Calculated properties

manganese diboride [#191], uniaxially strained by -1.2% along [0001]
functional: DFT (LDA)
average volume per atom: 7.1 Å³/atom
lab value: unstrained MnB2 (P6/mmm): volume = 7.93 Å³/atom (diffraction)

WCu3 [I4/mmm]
functional: BEEF-vdW
theoretical band gap: 0.00 eV

In3GaP4 [R-3m], at 3 GPa
functional: PET-MAD-S 1.6 (machine-learned potential)
average volume per atom: 19.0 Å³/atom

Zr2Ti2Si3 [C2/m]
functional: DFT-PBEsol
density of states within about 0.2 eV of the Fermi energy: 0.662 states/eV per atom

niobium manganese gallium carbide NbMnGaC [#187]
functional: DFT-PBEsol
ΔH_f: -0.35 eV atom⁻¹

IrPt intermetallic [#166]
functional: PET-OMAD-S (machine-learned potential)
ΔH_f: 0.06 eV atom⁻¹

iron oxide FeO4 [#121]
functional: evGW0@r2SCAN
theoretical band gap: 4.04 eV

zirconium cobalt nickel germanide Zr2CoNi3Ge3 [#38]
functional: DFT-HSE06
density of states within about 0.2 eV of the Fermi energy: 0.420 states/eV per atom

Nb3Cu intermetallic [#223], at the lattice parameters of Nb3Au
functional: DFT-r2SCAN
theoretical band gap: 0.00 eV

Zr2N2BrI [#25]
functional: B1WC
theoretical direct band gap: 2.374 eV

lithium silver lutetium selenide Li3AgLu4Se8 [#164]
functional: DFT-PBEsol
median optical transition energy: 4.558 eV
hole effective mass (harmonic mean over directions): 0.308 m_e

B2 TiRu [Pm-3m]
functional: AM05
elastic constant C44: 94.51 GPa
Poisson's ratio ν_H in the Hill approximation: 0.286
polycrystalline longitudinal sound velocity: 6.703 km s⁻¹
polycrystalline transverse sound velocity: 3.666 km s⁻¹
elastic-constant Debye temperature T_D: 504.3 K

ZrGaSn2 intermetallic [#139]
functional: MS1
remark: doubtful: it includes the strain energy of another functional's geometry
ΔH_f: -0.32 eV atom⁻¹

Ge5Si4C [#44], pressure: 10 GPa
functional: PET-OMat-S (machine-learned potential)
average volume per atom: 17.8 Å³/atom

cesium mercury phosphide Cs3Hg3P2 [#166]
functional: DFT-r2SCAN
density of states within about 0.2 eV of the Fermi energy: 0.853 states/eV per atom

Y4CuAuZn2 intermetallic [#25]
functional: vdW-DF-C09
ΔH_f: -0.47 eV atom⁻¹

Cs4MgCdSn2 [C2/m]
functional: DFT-PBEsol
lowest zone-center optical phonon frequency (negative if imaginary): 33.30 cm-1

WRuCo4 [F-43m]
functional: DFT-PBEsol
remark: doubtful
magnetic moment: 0.67 μ_B/atom

alpha-Si3N4 [P31c], +3.6% shear strain between [0001] and [11-20]
functional: DFT-PBEsol
electron band mass: 0.67 m_e
lab value: Si3N4 (amorphous): electron mass = 0.5 m_e (film, approximate value)

barium copper oxide BaCu2O2 [#141], (001) in-plane biaxial strain of +2%
functional: rigid-ion Morse (force field)
remark: doubtful: it relaxed to a cell whose proportions differ from the given one's by over 8%
ΔE vs. the undeformed cell: 2.913 meV/atom
average in-plane normal stress (+ tensile, − compressive): 1.383 GPa

Fe2CoPd3Ni2 [R3m]
functional: EAM (force field)
elastic constant C44: 46.45 GPa
Poisson's ratio ν_H in the Hill approximation: 0.355
polycrystalline longitudinal sound velocity: 4.814 km s⁻¹
polycrystalline transverse sound velocity: 2.283 km s⁻¹
elastic-constant Debye temperature T_D: 327.0 K

rhombohedral lanthanum orthoferrite, uniaxially strained by +1% along [11-20]
functional: DFT-r2SCAN
remark: doubtful: the cells may differ in a second way, such as a distortion that only some of them made, so their differences needn't come from the stated change
a: 5.569 Å
length of lattice vector c: 13.55 Å
minimum distance from La to its nearest neighbors: 2.381 Å
longest La–X distance (X = first-shell neighbor): 3.083 Å

barium tungsten indium oxide Ba2WInO6 [#225]
functional: optPBE-vdW
bulk modulus: 144 GPa

TaRuCoGa [F-43m], +2% biaxial strain in the (111) plane, other dimensions held
functional: HISS
density of states within about 0.2 eV of the Fermi energy: 0.235 states/eV per atom
spin polarisation of the electronic states near the Fermi level: 99.96 %
largest on-site spin moment: 1.631 μ_B

molybdenum copper sulfide MoCu3S4 [#215]
functional: DFT (LDA)
magnetic moment: 0.00 μ_B/atom

AgYPo2 [Imma]
functional: DFT-r2SCAN
D_calc: 8.153 g/cm^3
mean nearest-neighbor separation: 3.133 Å
a: 8.944 Å
b: 12.65 Å
length of lattice vector c: 8.850 Å

zirconium nitride Zr4N3 [#65], (001) biaxial strain, ε_∥ = +2.4%, ε_⊥ = 0
functional: DFT-PBEsol
density of states within about 0.2 eV of the Fermi energy: 0.423 states/eV per atom
ΔE vs. the undeformed cell: 23.21 meV/atom
average in-plane normal stress (+ tensile, − compressive): 10.97 GPa

Ta2Pd intermetallic [#140], at the lattice parameters of Ta2Ni
functional: DFT-PBEsol
density of states within about 0.2 eV of the Fermi energy: 0.910 states/eV per atom

Na2SnBrI3 [#107], pressure: 6 GPa
functional: vdW-DF-C09
remark: doubtful: the gap is so narrow that the bands may be crossed or inverted
theoretical band gap: 0.10 eV

MoNbCo2Si4 [P-4m2]
functional: DFT-HSE06
density of states within about 0.2 eV of the Fermi energy: 0.529 states/eV per atom

Au2HgSiSSe3 [#8]
functional: evGW@r2SCAN
theoretical band gap: 1.17 eV

CaPdCu intermetallic [#74]
functional: vdW-DF3-opt1
density of states within about 0.2 eV of the Fermi energy: 0.297 states/eV per atom